C3H5N3O2 (Pna21): calculated and measured properties

### Volume
| source | value | notes |
|---|---|---|
| r2SCAN+rVV10 | 8.88 Å³/atom | calculated |
| lab | 9.62 Å³/atom | 296 K, diffraction |